Computed values

Compound	Space group	Case	Method	Remark	Result	measured
GaSe	P63/mmc	(11-20) surface, 13.4 Å film	GGA-PBE	-	work function 4.79 eV	GaSe (P-6m2): work function 5.2 eV (ultraviolet photoemission in ultrahigh vacuum)
In3PAsSb	Imm2	(100) surface, 8.9 Å film	GGA-PBE	-	average nearest-neighbor distance ⟨d_NN⟩ 2.651 angstrom; extent of the slab's atomic coordinates along the surface normal 7.305 angstrom; minimum nearest-neighbour distance 2.555 angstrom	-
CdZnS2	P3m1	(11-20) surface, 7.9 Å film	GGA-PBEsol	-	γ_surf 0.36 J/m2	-
L10 MnGa (110)	No. 123	film thickness 11.5 Å	GGA-PBE	doubtful	spin polarization near the Fermi level -14.03 %	-
ordered Cd0.5Mg0.5Al2O4	No. 216	-	GGA-PBEsol	-	ΔE_f -2.80 eV per atom	-
2H-WS2	P63/mmc	neutral S vacancy, 24-atom cell, W-rich	PET-OMAD-S+D3(BJ) (machine-learned potential)	-	formation energy E_f 2.17 eV	-
MoSeTe	P63mc	sheet, 2 layers	LDA	doubtful	E_vac − E_VBM 5.74 eV	-
TaMoS4	Pmmn	sheet, 1 layer	PBE+D3(BJ)	-	ΔE_f -0.97 eV per atom	-
Al1 B1 Ga1 In1 P4	No. 6	-	PW91	doubtful: it includes the strain energy of another functional's geometry	mixing enthalpy with respect to Amm2 InGa2AlP4 and Amm2 InB2AlP4 23.06 meV per atom	-
ordered Ga0.25Al0.75N	No. 156	gallium-site germanium, 1 of 4 replaced	PET-OMat-S (machine-learned potential)	-	energy of substitution 1.28 eV	-
Cu5 Zn2 (11-20)	No. 166	film thickness 5.3 Å	GGA-PBE	-	work function 4.32 eV	-
ordered K2Se0.75S0.25	No. 221	-	r²SCAN	-	Θ_D (elastic) 201.7 K	-
Ga1 Mo1 Si1 (0001)	No. 153	film thickness 8.8 Å	RPBE	-	DOS near E_F (about ±0.2 eV) 0.660 states/eV per atom	-
Al3 Ga1 In2 N6	No. 8	neutral nitrogen vacancy (next to 2 Al, 1 Ga and 1 In), 36-atom host supercell	GGA-PBEsol	doubtful	total magnetic moment per cell 0.128 Bohr magnetons; largest local spin magnetic moment μ_spin 0.004 Bohr magnetons	-
TiCoNi2Al2	P3m1	(11-20) surface, 8.2 Å film	EAM (force field)	-	γ_surf 1.29 J/m2	-
HfTiN	Cmmm	-	GGA-PBEsol	-	DOS near E_F (about ±0.4 eV) 0.477 states/eV per atom	-